We ran vdW-DF-cx on S2 Se1 Te3 Zn6 (space group P31m) and found that its calculated electronic band gap is 0.21 eV.
We ran DFT-r2SCAN on O'3-NaNiO2 (space group C2/m) and found that its density of states within about 0.4 eV of the Fermi energy is 0.098 states/eV per atom, its near-E<sub>F</sub> spin polarization is 98.89 % and its maximum atom-resolved spin moment is 0.834 Bohr magnetons. Experiment gives it an ordered moment of 1 μB (monoclinic Jahn-Teller distorted layered structure, powder, for Ni, neutron diffraction).
We ran DFT-PBEsol on the Mo2 Re1 (001) surface (space group Fmmm) (6.6 Å thick film) and found that its surface energy σ is 3.27 J/m².
When C3 Ta2 Zr1 (space group P-3m1) is calculated with vdW-DF-cx, the density of states within about 0.4 eV of the Fermi energy is 0.301 states/eV per atom.
We ran DFT (LDA) on the rock-salt ScN (001) surface (space group Fm-3m) (4.5 Å thick film) and found that its calculated electronic band gap is 0.39 eV. In the lab, bulk ScN (Fm-3m) shows a band gap of 0.9 eV.
When the Al3 Cu1 Ni1 (11-20) surface (space group P-3m1) (6.1 Å thick film) is calculated with DFT-r2SCAN, the calculated electronic band gap is 0.00 eV.
When As5 Ge1 Te9 (space group P1) (pair in the close arrangement) is calculated with DFT (LDA), the calculated energy separation between the highest filled and lowest empty states is 0.000 eV and the calculated largest eigenvalue gap in the neighborhood of the Fermi level is 0.225 eV.
When the C1 Si1 (100) surface (space group C2/m) (5.0 Å thick film) is calculated with DFT-r2SCAN, the surface energy σ is 1.91 J/m². Experiment gives C1 Si1 (hexagonal, P63mc) a mean surface energy of 3 J/m².